Simulation summary

Within DFT (PBE), a free-standing 2D crystal of TaSeS (remark: doubtful) is found to have a work function φ of 5.55 eV.

monoclinic Ga₃AlO₆ (gallium aluminum oxide) in Cm was studied in rSCAN, where its hole eff. mass (directional harmonic avg.) equals 3.382 mₑ.

monoclinic Ti₄Ta₃VC₈ (titanium tantalum vanadium carbide) in C2/m was studied in PET-OMAD-S (machine-learned potential), where its V/N equals 10.2 Å3/atom.

monoclinic Sc₃InGaN₅ (scandium indium gallium nitride) in Cm was studied in r2SCAN meta-GGA, where its conduction-band effective mass equals 0.47 mₑ.

Within SevenNet-l3i5 (machine-learned potential), orthorhombic AgZn₂GaS₄ (silver zinc gallium sulfide) in Pmn2₁ is found to have a bulk modulus K of 64 GPa.

Within r2SCAN meta-GGA, a free-standing 2D crystal of germanium(II) sulfide (remark: doubtful: it relaxed to a cell whose proportions differ from the given one's by over 8%) is found to have a computed smallest direct gap of 2.041 eV.

A free-standing 2D crystal of MgP₂TiS₆ was studied in DFT (PBEsol) (remark: not the ground state), where its work function φ equals 4.45 eV.

Within DFT (PBEsol), trigonal ZrSiC₂ in P3m1 (ordered P3m1 structure with 38% unlike-atom pairs) is found to have a ρ of 4.518 g cm⁻³, an avg. NN distance r_NN of 1.972 Å, an a-axis length of 3.315 Å and a unit-cell edge length c of 22.14 Å.

Within DFT (PBEsol), hexagonal In₂GaAlSe₆ (indium gallium aluminum selenide) in P-6m2 is found to have a ρ of 5.460 g cm⁻³, an avg. NN distance r_NN of 2.567 Å, an a-axis length of 4.173 Å, a unit-cell edge length c of 16.14 Å and an average first-shell bond length around the Se site of 2.604 Å.

Within DFT (PBEsol), tetragonal dibismuth tetroxide in P4₂/mnm (initially in the rutile phase) is found to have a V/N of 15.4 Å3/atom. Experiment gives BiO2 (P21/m) a volume of 23.80 Å³/atom (298 K, diffraction).

Within DFT (PBE), GaAlN2 in P3m1 (P3m1 order with 50% unlike pairs) is found to have a total energy minus that of the P3m1 configuration in which 25% of pairs are unlike of 1.130 meV per atom.

Within DFT-LDA, cubic InAlO₃ (indium aluminum oxide) in Pm-3m is found to have a V/N of 9.6 Å3/atom.

cubic RuGe (ruthenium germanide) in Pm-3m was studied in r2SCAN meta-GGA, where its V/N equals 13.7 Å3/atom.

rhombohedral elemental antimony ((0001) biaxial strain, ε = +0.5%) was studied in DFT (PBEsol) (remark: doubtful: the k-mesh, or the interpolation on it, may be too coarse), where its DOS within ~0.2 eV of E_F equals 0.069 states/eV per atom.

Within PET-OMAD-S (machine-learned potential), orthorhombic intermetallic Au₂CuSn₃ in Cmc2₁ (under biaxial strain of +2% in the (001) plane, other dimensions fixed) is found to have a strain energy E_s of 9.012 meV per atom and a half-trace of the in-plane stress tensor (compression negative) of 3.256 GPa.

B2 CoFe in Pm-3m was studied in PET-OMat-S (machine-learned potential), where its E_form equals -0.06 eV/atom.